DFT results

HSE12s predicts that SnSiC (space group P-3m1) (remark: without LO-TO splitting) has a top zone-centre optical mode of 899 cm⁻¹.

PBEsol predicts that CdBeSSe (space group P3m1, #156) has an electron effective mass of 0.18 m₀.

r²SCAN predicts that carborundum (space group P42/mnm, #136) (-1% uniaxial strain along [100]) has an atomic volume of 10.7 Å³ per atom. Experimentally, unstrained SiC (24-layer polytype, R3m) has a volume of 10.37 Å³/atom (diffraction).

PBEsol predicts that ScZn3GaS6 (space group R3m, #160) (remark: without LO-TO splitting) has a top zone-centre optical mode of 400 cm⁻¹.

r²SCAN gives Mg3ZnO4 (space group R-3m) (+1.6% uniaxial strain along [1-100]) a calculated direct band gap of 4.039 eV.

HSE06 predicts that In4BAs2PSb2 (space group Cm) has a directionally averaged hole effective mass (harmonic mean) of 0.078 m₀ and a ΔH_mix relative to In4BAs3Sb2 (Cm) and In4BP3Sb2 (Cm) of 4.365 meV/atom.

PBEsol predicts that K2CsOBr (space group P4/mmm, #123) has a K0 of 20 GPa.

PBEsol predicts that zinc fluorotitanate (space group Fm-3m, #225) has an E_form of -3.01 eV atom⁻¹.

r²SCAN predicts that VWS2Te2 (space group P3m1, #156) (on the lattice of NbWS2Te2) has a near-Fermi-level density of states (DOS, window half-width ≈ 0.2 eV) of 0.144 states/eV per atom, a spin polarization ratio near the Fermi energy of 66.88 % and a maximum atom-resolved spin moment of 1.144 μB.

LDA predicts that Ca2La4Sn2CN (space group I4/mmm, #139) has a calculated bandgap energy of 0.00 eV.

r2SCANh predicts that ordered In0.4Ga0.6As (space group I-4m2, #119) has an atomic volume of 24.8 Å³ per atom.

DD-r2SCANH predicts that YLu2TaO7 (space group Cmcm, #63) has a calculated bandgap energy of 5.92 eV.

HSE06 gives SrZn2SiAs (space group I4mm, #107) an E_form of -0.40 eV atom⁻¹.

PBEsol predicts that HfSi3C4 (space group P-4m2) (on the lattice of TiSi3C4) (remark: without LO-TO splitting) has a top zone-centre optical mode of 892 cm⁻¹.

DD-RSH-CAM+SOC predicts that BaSnF6 (space group R-3m) (-1% uniaxial strain along [11-20]) has a calculated bandgap energy of 11.87 eV.

r²SCAN gives CdBe7S5Se3 (space group P3m1, #156) (remark: without LO-TO splitting) a top zone-centre optical mode of 637 cm⁻¹.